Calculated properties

LaCo2Si2 (P4/nmm) by r²SCAN -> cell volume per atom 16 A^3/atom [measured: LaCo2Si2 (I4/mmm): volume 16.27 Å³/atom (diffraction)]
AgBa2In3 (#8) by r²SCAN -> cell volume per atom 32 A^3/atom
C14H18N2O3S (#2) by r²SCAN+rVV10 -> cell volume per atom 9 A^3/atom
Ag3Ca4 (#166) by r²SCAN -> cell volume per atom 28 A^3/atom
Bi2Cu9Ti12O36 (P-3) by r²SCAN+U -> cell volume per atom 10 A^3/atom
Co3MgNiO8 (#166) by r²SCAN+U -> cell volume per atom 10 A^3/atom
Li6CaCeO6 (P-31c) by r²SCAN -> cell volume per atom 11 A^3/atom
BiCeSe4Tl2 (#10) by r²SCAN+rVV10 -> cell volume per atom 30 A^3/atom